{"compound": "MnCo4Ni3", "space_group": "P-4m2, No. 115", "method": "SevenNet-l3i5 (machine-learned potential)", "formation energy per atom [eV per atom]": 0.00}
{"compound": "Gd2Re3Ge2Si2", "space_group": "P21/c", "method": "PBE+U", "a [Å]": 6.849, "unit-cell parameter b [Å]": 6.818, "lattice constant c [Å]": 7.091, "lattice angle β of the conventional cell [deg]": 111.1}
{"compound": "Cs2PdI6", "space_group": "I4/mmm, No. 139", "system": "biaxial ε_∥ = +1%, (001) plane", "method": "GW (G₀W₀@PBE)", "calculated bandgap [eV]": 0.81}
{"compound": "SnSi2", "space_group": "I-4m2, No. 119", "system": "biaxial ε_∥ = -0.8%, (110) plane", "method": "r2SCAN", "softest optical mode frequency at q = 0 (negative if unstable) [cm-1]": 68.45}
{"compound": "ordered Ge1.5Si1.5N4", "space_group": "R3, No. 146", "method": "PBEsol", "remark": "doubtful", "hole eff. mass (directional harmonic avg.) [m₀]": 1.473}
{"compound": "ordered Zr0.5Ti0.5O2", "space_group": "I-4m2, No. 119", "system": "uniaxial strain ∥ [001]: -1.5%", "method": "PBE", "average volume per atom [Å³ per atom]": 13.1}
{"compound": "TiWN2", "space_group": "P4/mmm", "method": "SevenNet-l3i5 (machine-learned potential)", "average volume per atom [Å³ per atom]": 10.0}
{"compound": "B2 WMo", "space_group": "Pm-3m", "method": "PBE", "average volume per atom [Å³ per atom]": 16.0}
{"compound": "La2Y2N3F3", "space_group": "Pm", "method": "PBE", "a [Å]": 6.494, "unit-cell parameter b [Å]": 3.733, "lattice constant c [Å]": 7.144, "crystallographic density D_x [g/cc]": 5.327, "mean nearest-neighbor separation [Å]": 2.333, "lattice angle β of the conventional cell [deg]": 93.31}
{"compound": "CdZnSSe", "space_group": "Cm, No. 8", "method": "PBE", "calculated bandgap [eV]": 0.99, "experiment": "Cd0.5Zn0.5S0.5Se0.5 (wurtzite, P63mc): band gap 2.43 eV (film, 300 K, optical transmission)"}
{"compound": "HfVS2Se2", "system": "2D form", "method": "WC", "electronic DOS in a window of about ±0.2 eV centered on the Fermi energy [states/eV per atom]": 0.434, "spin polarisation in the vicinity of the Fermi level [%]": 82.16, "highest spin moment of any atom [μB]": 1.157}
{"compound": "ordered Al0.5Ga0.5", "space_group": "P4/mmm, No. 123", "system": "at 4 GPa", "method": "PBE", "a [Å]": 2.921, "lattice constant c [Å]": 3.893, "crystallographic density D_x [g/cc]": 4.833, "mean nearest-neighbor separation [Å]": 2.838, "shortest bond length from Ga to its first coordination sphere [Å]": 2.838, "maximum first-shell bond length around gallium [Å]": 2.921}
{"compound": "hexagonal Co2Ge", "space_group": "P6_3/mmc, No. 194", "method": "PBE", "crystallographic density D_x [g/cc]": 9.120, "mean nearest-neighbor separation [Å]": 2.374, "a [Å]": 4.000, "lattice constant c [Å]": 5.006, "mean first-shell distance at the Co site [Å]": 2.569, "experiment": "density 8.91 g/cm³ (hexagonal), a = 3.914, c = 5.004 Å (X-ray diffraction)"}
{"compound": "cubic TaC", "system": "biaxial ε_∥ = -0.8%, (001) plane", "method": "PET-OMAD-S (machine-learned potential)", "total energy per atom referenced to zero strain [meV atom⁻¹]": 3.342, "avg. in-plane stress (+ = tension) [GPa]": -6.200}
{"compound": "Hf2Mn3Ni", "space_group": "P6_3/mmc, No. 194", "method": "PBE", "a [Å]": 4.790, "lattice constant c [Å]": 8.379}
{"compound": "B2 CsAu", "system": "at 2 GPa", "method": "PBE+D3(BJ)", "average volume per atom [Å³ per atom]": 32.1, "experiment": "CsAu (Pm-3m) at ambient pressure: volume 38.71 Å³/atom (diffraction)"}
{"compound": "ZrO2", "space_group": "C2/m, No. 12", "method": "PBEsol", "remark": "doubtful", "formation energy per atom [eV per atom]": -3.44, "experiment": "ZrO2 (phase not stated): formation enthalpy -1097 kJ/mol, or -3.79 eV/atom (298 K)"}
{"compound": "ordered ZnS0.5Se0.5", "space_group": "P-4m2, No. 115", "system": "uniaxial strain ∥ [001]: +1.2%", "method": "PBE", "average strain perpendicular to the loading direction [%]": -0.407}
{"compound": "PbCl2", "system": "2D form, +0.5% uniaxial strain along the shortest lattice vector", "method": "HSE06", "calculated smallest direct gap [eV]": 4.737}
{"compound": "HfWTi2O8", "space_group": "P-4m2, No. 115", "system": "biaxial ε_∥ = +3%, (110) plane", "method": "CHGNet 0.3.0 (machine-learned potential)", "average volume per atom [Å³ per atom]": 13.1}
{"compound": "Rb3CrBr6", "space_group": "I4/mmm", "system": "at 8 GPa", "method": "LDA+U", "calculated bandgap [eV]": 1.74}
{"compound": "HfSnO4", "space_group": "I4_1/a, No. 88", "system": "at 8 GPa", "method": "r2SCAN", "remark": "doubtful", "hole eff. mass (directional harmonic avg.) [m₀]": 1.980}
{"compound": "Ti3TaCo12", "space_group": "R-3m, No. 166", "system": "biaxial ε_∥ = +1.2%, (0001) plane", "method": "LDA", "electronic DOS in a window of about ±0.4 eV centered on the Fermi energy [states/eV per atom]": 1.221, "total energy per atom referenced to zero strain [meV atom⁻¹]": 4.848, "avg. in-plane stress (+ = tension) [GPa]": 6.697}
{"compound": "AgAlTe2", "space_group": "P-3m1, No. 164", "system": "biaxial ε_∥ = +1.5%, (0001) plane", "method": "PET-OMat-S (machine-learned potential)", "remark": "without LO-TO splitting", "highest Γ-point phonon frequency [cm-1]": 259}